Task: estimate the TPSS result for Pb6O (P-31c) (-3% biaxial strain in the (0001) plane).
Answer: V/N 26.4 Å3/atom

Task: estimate the PET-OMat-S (machine-learned potential) result for ZnS (zinc(II) sulfide) (P3m1, trigonal) (-2.4% biaxial strain in the (0001) plane).
Answer: V/N 19.5 Å3/atom
In the lab, unstrained ZnS (4-layer polytype, P63mc) shows a volume of 19.81 Å³/atom (diffraction).

Q: What does DFT-PBE give for KNaGeF6 (F-43m, cubic) (-1.5% biaxial strain in the (001) plane)?
A: The V/N is 15.5 Å3/atom.

Task: estimate the WC result for RuPt (P4/mmm, tetragonal) (+1.6% biaxial strain in the (001) plane).
Answer: V/N 14.5 Å3/atom

Q: What does DFT-PBEsol give for SnHf2O6 (C222)?
A: The V/N is 24.1 Å3/atom.

Q: What does optB88-vdW give for Janus SnSSe?
A: The V/N is 25.4 Å3/atom.

Q: What does rigid-ion Morse (force field) give for SrAl4O7 (strontium dialuminate) (C2/c, monoclinic) (-1.2% uniaxial strain along [100])?
A: The V/N is 12.5 Å3/atom.
In experiments on unstrained SrAl4O7 (C2/c), the volume is 13.03 Å³/atom (diffraction).

Q: What does DFT-PBEsol give for Ba2CuTeSe6 (I4/m, tetragonal) (at 1.5 GPa)?
A: The V/N is 26.7 Å3/atom.

Task: estimate the PET-OMat-S (machine-learned potential) result for HfTiN2 (P4/mmm) (+1% biaxial strain in the (100) plane).
Answer: V/N 10.9 Å3/atom

Task: estimate the DFT-PBEsol result for HCrO2 (Pm, monoclinic).
Answer: V/N 8.3 Å3/atom
Measurements on HCrO2 (Pmn21) find a volume of 7.82 Å³/atom (diffraction).

Task: estimate the rev-vdW-DF2 result for rocksalt tin(II) selenide (Fm-3m, cubic) (-0.75% biaxial strain in the (001) plane).
Answer: V/N 27.0 Å3/atom
When unstrained SnSe (Fm-3m) is measured, the volume is 27.27 Å³/atom (diffraction).

Q: What does SevenNet-0+D3(BJ) (machine-learned potential) give for Al4TeSe2S (P3m1)?
A: The V/N is 25.1 Å3/atom.